Within PET-MAD-S 1.6 (machine-learned potential), TaNbN2 [P-6m2] (+1% biaxial strain in the (11-20) plane) is found to have a V/N of 10.8 Å3/atom.
Within PET-OMat-S (machine-learned potential), In<sub>5</sub>AlSb<sub>6</sub> [Immm, orthorhombic] is found to have a V/N of 28.0 Å3/atom.
Tb<sub>6</sub>Ni<sub>2</sub>Ga [Immm, orthorhombic] was studied in DFT (PBE), where its V/N equals 24.8 Å3/atom.
Within DFT (r2SCAN), chalcopyrite AgAlS<sub>2</sub> is found to have a V/N of 21.2 Å3/atom. Measurements on it find a volume of 20.80 Å³/atom (diffraction).
Within DFT (PBE), ScIn<sub>2</sub>GaO<sub>6</sub> [P-6m2, hexagonal] (at 4 GPa) is found to have a V/N of 12.3 Å3/atom.
Y<sub>6</sub>AuCd [Pm-3, cubic] (at 6 GPa) was studied in DFT (PBEsol), where its V/N equals 24.0 Å3/atom.
Within DFT (r2SCAN), orthorhombic OsB<sub>2</sub> (at 4 GPa) is found to have a V/N of 9.1 Å3/atom. When OsB2 (Pmmn) at ambient pressure is measured, the volume is 9.14 Å³/atom (diffraction).
Within PET-MAD-S 1.6 (machine-learned potential), orthorhombic CuSe (+1.5% uniaxial strain along [001]) is found to have a V/N of 20.0 Å3/atom. Experimentally, unstrained CuSe (P63/mmc) has a volume of 19.31 Å³/atom (diffraction).
Si<sub>2</sub>GeSn [R3m, rhombohedral] (+2.4% uniaxial strain along [1-100]) was studied in rSCAN, where its V/N equals 24.7 Å3/atom.
zincblende AlP (+2.4% biaxial strain in the (110) plane) was studied in DFT (PBE), where its V/N equals 21.7 Å3/atom.
Within PET-MAD-S 1.6 (machine-learned potential), Al3B5As8 [Cm] is found to have a V/N of 17.4 Å3/atom.
HInO<sub>2</sub> [Pmn2<sub>1</sub>, orthorhombic] was studied in DFT-LDA, where its V/N equals 9.6 Å3/atom. When HInO2 (Pmn21) is measured, the volume is 9.80 Å³/atom (diffraction).
NaCl-type SrTe was studied in DFT (PBE), where its V/N equals 37.8 Å3/atom.
Within DFT (PBEsol), SnWS<sub>3</sub>Se [Ima2, orthorhombic] is found to have a V/N of 23.4 Å3/atom.
Within DFT (PBE), BaSr7Zn4S12 [Pm] is found to have a V/N of 24.5 Å3/atom.
Within RPBE, rocksalt HfC [Fm-3m, cubic] (at 3 GPa) is found to have a V/N of 12.6 Å3/atom.